First-principles data

| crystal | symmetry | functional | remark | formation enthalpy [eV per atom] | measured |
|---|---|---|---|---|---|
| WMoP3N | Cm, No. 8 | BLYP | - | -0.2 | - |
| Cs2CuCrO4 | Cmc21, No. 36 | PBE+U | - | -1.7 | - |
| gold(I) sulfide (Au2S) | Pn-3m, No. 224 | PW91 | doubtful: it includes the strain energy of another functional's geometry | -0.1 | - |
| orthorhombic platinum silicide | Pnma, No. 62 | r2SCAN meta-GGA | - | -0.7 | formation enthalpy -120 kJ/mol, or -0.62 eV/atom (298.15 K) |
| Ga2CO | P3m1, No. 156 | SevenNet-l3i5 (machine-learned potential) | - | -0.5 | - |
| ReFe9 | P-6m2, No. 187 | PET-OMat-S (machine-learned potential) | - | 0.1 | - |
| Tc4Mn3B3 | Cmc21, No. 36 | DFT (PBE) | - | -0.3 | - |
| Sr3Si2Sb4 | C2/c, No. 15 | DFT (PBEsol) | - | -0.6 | - |
| Ba2Zr2Se3Te3 | Amm2, No. 38 | vdW-DF-cx | doubtful: it includes the strain energy of another functional's geometry | -1.4 | - |
| Ta2Nb2AsP3 | C2, No. 5 | optB86b-vdW | - | -0.9 | - |
| Cr2IrC2 | Immm, No. 71 | DFT (PBE) | - | 0.2 | - |
| Ti3Nb3Al2C4 | P3m1, No. 156 | DFT (PBEsol) | - | -0.8 | - |